DFT (PBE) run on A15 AuNb₃, Li-on-Au substitution, 1 in 8 finished: ΔE_sub = 1.64 eV
DFT (PBEsol) run on marcasite-type CrSb₂ finished: density of states within about 0.2 eV of the Fermi energy = 0.551 states/eV per atom, spin polarisation in the vicinity of the Fermi level = -92.69 %, largest atomic spin magnetic moment = 2.011 μ_B; vs experiment: ordered moment = 1.94 μB (for Cr, by neutron diffraction)
DFT (PBE) run on NiRuGe₂ [P2₁], (1 0 0) facet, 14.3 Å film finished: work function Φ = 4.40 eV
r²SCAN+D3(BJ) run on zinc-blende BP [F4̄3m], (1 1 0) facet, 20.8 Å film (remark: doubtful: it includes the strain energy of another functional's geometry) finished: surface formation energy = 2.38 J m-2